KLuSe2 in P-3m1, +2% biaxial strain in the (10-10) plane, other dimensions held by GGA-PBEsol (remark: without LO-TO splitting) => ω_max(Γ) 177 1/cm
Y-Co-Rh-Pb compound Y2Co2RhPb in C2/m by GGA-PBEsol (remark: without LO-TO splitting) => ω_max(Γ) 273 1/cm
Bi2O2Te in I4/mmm by GGA-PBEsol (remark: without LO-TO splitting) => ω_max(Γ) 394 1/cm
CsYBiH (cesium yttrium bismuth hydride) in P3m1, fixed CsInBiH cell by r2SCAN meta-GGA (remark: without LO-TO splitting) => ω_max(Γ) 1315 1/cm
Al5C3N in P63mc, +1% biaxial strain in the (0001) plane by GGA-PBEsol (remark: without LO-TO splitting) => ω_max(Γ) 864 1/cm; vs measured: unstrained Al5C3N (P63mc): highest zone-centre phonon 855 cm⁻¹ (powder, Raman backscattering)
WMoAgCs3O8 in P3m1 by PET-OMat-S (machine-learned potential) (remark: without LO-TO splitting) => ω_max(Γ) 873 1/cm
HfMoGe2 (hafnium molybdenum germanide) in Imm2 by HSE06 hybrid DFT (remark: without LO-TO splitting) => ω_max(Γ) 276 1/cm
Na2PbI4 (sodium lead iodide) in Cmmm, (001) plane strained biaxially by -2.4% by r2SCAN meta-GGA (remark: without LO-TO splitting) => ω_max(Γ) 155 1/cm